1. Fe5Si7 [I4mm], -2% isotropic strain within the (001) plane: r2SCAN DOS near EF (about ±0.4 eV) 0.486 states/eV per atom, spin polarization near EF -60.38 %, largest local magnetic moment (spin contribution) 1.430 μB
2. UCu2P2 [P-3m1]: r2SCAN DOS near EF (about ±0.2 eV) 0.335 states/eV per atom, spin polarization near EF 94.94 %, largest local magnetic moment (spin contribution) 2.053 μB [observed: ordered moment = 2 μB (for U)]